First-principles data

crystal  symmetry  method  result  lab value
YNb2O6  C2/m, #12  PBEsol  ΔE_f -2.94 eV/atom  -
TiAl2  Pmmn, #59  PBEsol  cell volume per atom 16.3 Å³/atom  TiAl2 (Cmmm): volume 16.09 Å³/atom (diffraction)